Calculated properties

Formula & Symmetry & Case & Method & Remark & Magnetic moment [Bohr magnetons per atom] & expt. \\
\hline
UBiTe & P4/nmm & +1% biaxial strain in the (001) plane & PBEsol+SOC & - & 0.7 & unstrained UBiTe (P4/nmm): saturation moment per atom = 0.7333 μB (single crystal, along c, 2 K, VSM magnetisation against field) \\
tetragonal Cs2NaFeClF5 & I4mm, No. 107 & - & DD-r2SCANH & - & 0.5 & - \\
orthorhombic USn2 & Cmmm, No. 65 & - & DFT (PBEsol) & - & 0.8 & - \\
tetragonal UIrGa5 & P4/mmm, No. 123 & - & PBEsol+SOC & - & 0.0 & - \\
rhombohedral V3Mn4Ga & R-3m, No. 166 & on the lattice of V3Mn4Si & DFT (PBEsol) & - & 0.2 & - \\
cubic TiMn2Ga & Fm-3m, No. 225 & - & r2SCAN-L & doubtful & 0.7 & - \\
ZnV2O4 & I41/amd & - & MS-B86bl & - & 0.0 & - \\
trigonal W3VS7Te & P3m1, No. 156 & spins alternating (0001) planes & r2SCAN+D3(BJ) & - & 0.0 & - \\
H4CoO2F2 & C2/m & - & r2SCAN meta-GGA & - & 0.3 & - \\
tetragonal Co2PdFe9 & P4/mmm, No. 123 & - & DFT (PBEsol) & - & 2.2 & - \\
cubic Rb2LiNiF6 & Fm-3m, No. 225 & - & TASK & - & 0.1 & - \\
L12 Fe3Pt & - & spins parallel & DFT (PBEsol) & - & 2.0 & Fe3Pt (Cu3Au (L1_2) type, ordered, Pm-3m): saturation moment per atom = 2.2 μB (extrapolated to 0 K, magnetization) \\